Task: estimate the r²SCAN result for Gd3Cu3Sb4 (gadolinium copper antimonide) [No. 220] (remark: the magnetic order is undecided).
Answer: largest local moment 7.06 Bohr magnetons, net magnetization 0.37 T and FM stabilisation energy against the most favourable competing order -7 meV per magnetic atom

Task: estimate the r²SCAN result for LiIrF5 [C2/c].
Answer: largest local moment 0.50 Bohr magnetons, net magnetization 0.00 T and FM stabilisation energy against the most favourable competing order -1 meV per magnetic atom

Q: What does r²SCAN give for intermetallic FeCo8 [No. 139]?
A: The largest local moment is 2.95 Bohr magnetons, the net magnetization is 2.07 T, the magnitude of the spin polarization at the Fermi level is 60 % and the FM stabilisation energy against the most favourable competing order is 175.4 meV per magnetic atom.

Q: What does r²SCAN give for Fe9ZnGe2 (iron zinc germanide) [No. 164]?
A: The largest local moment is 2.81 Bohr magnetons, the net magnetization is 1.82 T, the magnitude of the spin polarization at the Fermi level is 58 % and the FM stabilisation energy against the most favourable competing order is 49 meV per magnetic atom.

Q: What does r²SCAN give for intermetallic MnAl5 [No. 12]?
A: The largest local moment is 3.28 Bohr magnetons, the net magnetization is 0.00 T, the magnitude of the spin polarization at the Fermi level is 0.00 % and the FM stabilisation energy against the most favourable competing order is -99 meV per magnetic atom.

Q: What does r²SCAN give for Ce2PbH2 (cerium lead hydride) [No. 139]?
A: The largest local moment is 0.94 Bohr magnetons, the net magnetization is 0.00 T, the magnitude of the spin polarization at the Fermi level is 0.00 % and the FM stabilisation energy against the most favourable competing order is -8 meV per magnetic atom.

When KUO3 (Pm-3m) is measured, the ordered moment is 0.2 μB (for U, low-temperature neutron powder diffraction).
Q: What does r²SCAN give for KUO3 (potassium uranium oxide) [No. 221]?
A: The largest local moment is 0.92 Bohr magnetons, the net magnetization is 0.00 T and the FM stabilisation energy against the most favourable competing order is -15 meV per magnetic atom.

Task: estimate the r²SCAN result for Cr3P [I-4].
Answer: largest local moment 2.78 Bohr magnetons, net magnetization 0.00 T, magnitude of the spin polarization at the Fermi level 0.00 % and FM stabilisation energy against the most favourable competing order -146 meV per magnetic atom

In the lab, GdTiO3 (Pnma) shows a saturation moment per atom of 1.216 μB (single crystal, 5 K, vibrating-sample magnetometry at 9 T).
Task: estimate the r²SCAN+U result for GdTiO3 [Pnma].
Answer: largest local moment 6.83 Bohr magnetons, net magnetization 1.18 T and FM stabilisation energy against the most favourable competing order -25 meV per magnetic atom

Q: What does r²SCAN0 give for LaMoO4 [C2/c]?
A: The largest local moment is 0.46 Bohr magnetons, the net magnetization is 0.00 T and the FM stabilisation energy against the most favourable competing order is -3 meV per magnetic atom.

Q: What does r²SCAN give for ScNi3Si2 [P6/mmm] (remark: the magnetic order is undecided)?
A: The largest local moment is 0.23 Bohr magnetons, the net magnetization is 0.11 T, the magnitude of the spin polarization at the Fermi level is 13 % and the FM stabilisation energy against the most favourable competing order is 4 meV per magnetic atom.

Q: What does r²SCAN give for fresnoite-type Ba2VSi2O8 (remark: the magnetic order is undecided)?
A: The largest local moment is 0.70 Bohr magnetons, the net magnetization is 0.00 T and the FM stabilisation energy against the most favourable competing order is 0.0 meV per magnetic atom.

Q: What does r²SCAN+U give for KAgNi2F6 [P4/mmm]?
A: The largest local moment is 1.72 Bohr magnetons, the net magnetization is 0.00 T and the FM stabilisation energy against the most favourable competing order is -77 meV per magnetic atom.

Q: What does r²SCAN give for HfTiP (hafnium titanium phosphide) [No. 62] (remark: the magnetic order is undecided)?
A: The largest local moment is 0.13 Bohr magnetons, the net magnetization is 0.05 T, the magnitude of the spin polarization at the Fermi level is 36 % and the FM stabilisation energy against the most favourable competing order is 0.0 meV per magnetic atom.

Q: What does r²SCAN give for Ba10Cu5O17 (barium copper oxide) [No. 71] (remark: the magnetic order is undecided)?
A: The largest local moment is 0.08 Bohr magnetons, the net magnetization is 0.01 T, the magnitude of the spin polarization at the Fermi level is 10 % and the FM stabilisation energy against the most favourable competing order is 4 meV per magnetic atom.

Q: What does r²SCAN give for ThFe4B (thorium iron boride) [No. 191]?
A: The largest local moment is 2.76 Bohr magnetons, the net magnetization is 0.00 T, the magnitude of the spin polarization at the Fermi level is 0.00 % and the FM stabilisation energy against the most favourable competing order is -37 meV per magnetic atom.

As measured, MnPt (P4/mmm) has an ordered moment of 4.3 μB (for Mn, neutron diffraction).
Task: estimate the r²SCAN result for intermetallic MnPt [No. 123].
Answer: largest local moment 4.05 Bohr magnetons, net magnetization 0.00 T, magnitude of the spin polarization at the Fermi level 0.00 % and FM stabilisation energy against the most favourable competing order -182 meV per magnetic atom

Task: estimate the r²SCAN result for Zr6Co16Ge7 [Fm-3m].
Answer: largest local moment 1.37 Bohr magnetons, net magnetization 0.00 T, magnitude of the spin polarization at the Fermi level 0.00 % and FM stabilisation energy against the most favourable competing order -43 meV per magnetic atom

Task: estimate the r²SCAN+U+rVV10 result for CuTiF6 (copper titanium fluoride) [No. 2].
Answer: largest local moment 0.83 Bohr magnetons, net magnetization 0.00 T and FM stabilisation energy against the most favourable competing order -1 meV per magnetic atom

Task: estimate the r²SCAN+U result for Na3Ni2O5 (sodium nickel oxide) [No. 2].
Answer: largest local moment 1.01 Bohr magnetons, net magnetization 0.00 T and FM stabilisation energy against the most favourable competing order -3 meV per magnetic atom

Task: estimate the r²SCAN result for Dy2CuGe4O12 [No. 2] (remark: 4f moments left out; the magnetic order is undecided).
Answer: largest local moment 0.71 Bohr magnetons, net magnetization 0.05 T and FM stabilisation energy against the most favourable competing order 0.0 meV per magnetic atom

Q: What does r²SCAN+U give for GdY3V4O16 (gadolinium yttrium vanadium oxide) [No. 21] (remark: the magnetic order is undecided)?
A: The largest local moment is 6.88 Bohr magnetons, the net magnetization is 0.25 T and the FM stabilisation energy against the most favourable competing order is 0.0 meV per magnetic atom.

Task: estimate the r²SCAN+U result for Cu2CoSiO5 [No. 12].
Answer: largest local moment 2.61 Bohr magnetons, net magnetization 0.00 T and FM stabilisation energy against the most favourable competing order -7 meV per magnetic atom

Q: What does r²SCAN+U give for Li2NiF4 (lithium nickel fluoride) [No. 91] (remark: the magnetic order is undecided)?
A: The largest local moment is 1.74 Bohr magnetons, the net magnetization is 0.33 T and the FM stabilisation energy against the most favourable competing order is -0.2 meV per magnetic atom.